Computed values

Task: estimate the HSE06 hybrid DFT result for Mg substituting for In (site 1 of 2) in RbAcIn2Br6 (R3) (1 in 6).
Answer: computed width of the largest electronic gap close to EF 2.091 eV, computed E_gap (HOMO-LUMO) 1.067 eV, net spin magnetic moment per cell 1 μ_B and highest spin magnetic moment among all atomic sites 0.179 μ_B

Task: estimate the r2SCAN0 result for tetragonal BaO2.
Answer: computed width of the largest electronic gap close to EF 4.755 eV and computed E_gap (HOMO-LUMO) 4.755 eV

Q: What does CAM-B3LYP give for Al1 Ga1 S3 (R32)?
A: The computed width of the largest electronic gap close to EF is 5.194 eV and the computed E_gap (HOMO-LUMO) is 5.194 eV.

Task: estimate the r2SCAN meta-GGA result for the point defect Se_{As} in As1 Cd1 P1 Sn1 (I212121) (1 in 8).
Answer: computed width of the largest electronic gap close to EF 0.263 eV and computed E_gap (HOMO-LUMO) 0.000 eV

Q: What does AK13 give for the neutral point defect Nb_{i} in Al1 Lu2 Nb1 O7 (Cm) (33-atom cell)?
A: The computed width of the largest electronic gap close to EF is 2.819 eV and the computed E_gap (HOMO-LUMO) is 1.034 eV.

Q: What does HISS give for the point defect Zn_{Al} in a sheet of Al1 Cl3 (1 in 8)?
A: The computed width of the largest electronic gap close to EF is 6.927 eV, the computed E_gap (HOMO-LUMO) is 0.270 eV, the net spin magnetic moment per cell is 1 μ_B and the highest spin magnetic moment among all atomic sites is 0.220 μ_B.

Q: What does HSE06 hybrid DFT give for the point defect Al_{Pb} (site 3 of 5) in Cd1 Pb5 Se3 Te3 (Pmm2) (1 in 10)?
A: The computed width of the largest electronic gap close to EF is 0.671 eV and the computed E_gap (HOMO-LUMO) is 0.000 eV.

Task: estimate the HSE06 hybrid DFT result for In substituting for Ge in stannite Cu2ZnGeS4 (I-42m) (1 in 5).
Answer: computed width of the largest electronic gap close to EF 1.615 eV and computed E_gap (HOMO-LUMO) 0.000 eV
Experiment gives undoped Cu2ZnGeS4 (stannite, I-42m) a band gap of 2.25 eV (300 K, direct).

Task: estimate the TASK result for H1 Li1 Se1 (Cc).
Answer: computed width of the largest electronic gap close to EF 4.527 eV and computed E_gap (HOMO-LUMO) 4.527 eV

Q: What does DSH give for Na2 O6 Te1 Ti1 (R3)?
A: The computed width of the largest electronic gap close to EF is 6.145 eV and the computed E_gap (HOMO-LUMO) is 6.145 eV.

Task: estimate the HSE06 hybrid DFT result for a neutral Te vacancy (site 3 of 3) in Zn6S2SeTe3 (Cm) (36-atom cell).
Answer: computed width of the largest electronic gap close to EF 1.923 eV and computed E_gap (HOMO-LUMO) 1.923 eV

Q: What does DD-r2SCANH give for As2 Ga1 In3 P2 (P-4m2)?
A: The computed width of the largest electronic gap close to EF is 1.040 eV and the computed E_gap (HOMO-LUMO) is 1.040 eV.

Q: What does HSE06 hybrid DFT give for the neutral point defect V_{Na} in Mg2 Na1 P2 Rb1 (P4mm) (24-atom cell)?
A: The computed width of the largest electronic gap close to EF is 1.777 eV, the computed E_gap (HOMO-LUMO) is 0.000 eV and the highest spin magnetic moment among all atomic sites is 0.090 μ_B.

Q: What does mBJ give for the point defect Al_{Ag} in delafossite AgGaO2 (R-3m) (1 in 7)?
A: The computed width of the largest electronic gap close to EF is 0.832 eV and the computed E_gap (HOMO-LUMO) is 0.832 eV.
Measurements on undoped AgGaO2 (3-layer polytype, R-3m) find a band gap of 2.5 eV (powder, diffuse reflectance).

Task: estimate the HSE06+D3(BJ) result for beta-TeI (C2/m).
Answer: computed width of the largest electronic gap close to EF 1.349 eV and computed E_gap (HOMO-LUMO) 1.349 eV
Measurements on TeI (C2/m) find a band gap of 0.78 eV (β, single crystal, thermal gap from conductivity, electrical conductivity vs temperature).

Q: What does GGA-PBEsol give for Be substituting for Bi in rhombohedral BiFeO3 (R3c) (1 in 8)?
A: The computed width of the largest electronic gap close to EF is 0.472 eV and the computed E_gap (HOMO-LUMO) is 0.000 eV.